Computed values

compound, space group, case, experimental value, functional, result
TaCo3B2, P2_1/m, -, -, r2SCAN, cell volume per atom 9.7 Å³ per atom
K2Cu4Co2S5, I4/mmm, -, -, PBEsol, cell volume per atom 16.6 Å³ per atom
CsMnIrH6, P4/nmm, -, -, r2SCAN, magnetic moment per atom 0.00 μB/atom
GeMoO5, P4/n, -, -, r2SCAN, magnetic moment per atom 0.00 μB/atom
InNbS4, P2/c, treated as non-magnetic, -, r²SCAN+rVV10, cell volume per atom 21.9 Å³ per atom
CsRbCu4F12, P2_1, -, -, r²SCAN+rVV10, largest atomic magnetic moment 1.03 Bohr magnetons; net magnetization 0.00 T; energy gain of the FM state over the most stable alternative spin configuration -36 meV per magnetic atom
Mo5NiP2, Pmmn, -, -, r²SCAN+rVV10, cell volume per atom 14.1 Å³ per atom
CaAg4O3, P-1, -, -, r2SCAN, crystallographic density Dx 6.50 g cm⁻³; signed distance to the hull of all other phases (positive above) 46 meV per atom; E_coh per atom 3.65 eV/atom; Fermi-level density of states 0.06 per eV per atom
V2GaSn, Fm-3m, -, -, r2SCAN, formation energy from the elements -0.07 eV/atom
cadmium(II) telluride, Pbca, -, "CdTe (zincblende, F-43m): formation enthalpy = -22.1 kcal/mol", r2SCAN, formation energy from the elements -0.54 eV/atom
Fe6CoRh4Ga, Pmmm, -, -, r2SCAN, crystallographic density Dx 9.41 g cm⁻³; E_coh per atom 5.04 eV/atom; Fermi-level density of states 0.289 per eV per atom
CaRu2As2, I4/mmm, -, -, r2SCAN, formation energy from the elements -0.74 eV/atom
Hf2GeO6, P-31c, -, -, r2SCAN, "theoretical smallest direct band-gap energy Eg,dir 4.19 eV"
Sr8ScAl3Ru4O24, Pm-3m, -, -, r²SCAN+U, net magnetization μ₀M with unconstrained spin directions 0.01 T; stabilization energy of the lowest collinear or noncollinear state relative to the ferromagnet 64 meV per magnetic atom
Mn2BiTe, Pnma, -, -, r2SCAN, largest atomic magnetic moment 4.25 Bohr magnetons; net magnetization 1.03 T; magnitude of the spin polarisation P at the Fermi energy 5 %; energy gain of the FM state over the most stable alternative spin configuration 7 meV per magnetic atom
NaSbO3, Fd-3m, -, volume = 13.27 Å³/atom (diffraction), r2SCAN, cell volume per atom 13.5 Å³ per atom
Cs3LiInSn2Bi, P2_12_12_1, -, -, HSEsol, formation energy from the elements -0.33 eV/atom
Ag2GaBO4, P1, -, -, r2SCAN, crystallographic density Dx 6.08 g cm⁻³; signed distance to the hull of all other phases (positive above) 80 meV per atom; E_coh per atom 4.74 eV/atom
ReIrAl4, F222, -, -, r2SCAN, crystallographic density Dx 9.57 g cm⁻³; signed distance to the hull of all other phases (positive above) -39 meV per atom; E_coh per atom 5.50 eV/atom
Ca2Ni6AlO14, P2_1/m, (010) surface, -, r2SCAN, surface energy σ 0.85 J m⁻²
Rh5Sn3, Pbam, -, -, r2SCAN, bulk modulus B 187 GPa
ScIr5SnB3, Pmc2_1, -, -, r2SCAN, cell volume per atom 13.4 Å³ per atom
LaCo4Ru, Cmmm, (131) surface, -, r2SCAN, work function φ 3.64 eV
MoSn3As6, R-3m, -, -, r²SCAN+rVV10, crystallographic density Dx 6.53 g cm⁻³; signed distance to the hull of all other phases (positive above) 172 meV per atom; E_coh per atom 3.45 eV/atom; Fermi-level density of states 0.33 per eV per atom
manganese silicide, P4/mmm, (112) surface, -, r2SCAN, work function φ 4.31 eV
LuYMn4, F-43m, -, -, r2SCAN, largest atomic magnetic moment 3.82 Bohr magnetons; net magnetization 0.00 T; magnitude of the spin polarisation P at the Fermi energy 0.00 %; energy gain of the FM state over the most stable alternative spin configuration -278 meV per magnetic atom
Ni2Sn3O8, R-3m, start: r²SCAN, -, DFT (r²SCAN), starting DFT (r2SCAN) gap for G0W0 2.59 eV
RbGdCdSe3, Cmcm, -, -, r²SCAN+rVV10, magnetic moment per atom 0.00 μB/atom
L12 lanthanum tristannide, -, -, -, r2SCAN, magnetic moment per atom 0.00 μB/atom
lithium niobate-type magnesium metagermanate, -, -, -, DD-RSH-CAM with spin-orbit coupling, theoretical DD-RSH-CAM minimum direct gap minus fundamental gap 0.04 eV
TiFe3C, Pm-3m, -, -, PBEsol, cell volume per atom 10.1 Å³ per atom
MgTi2O4, R3m, -, -, r2SCAN, formation energy from the elements -3.10 eV/atom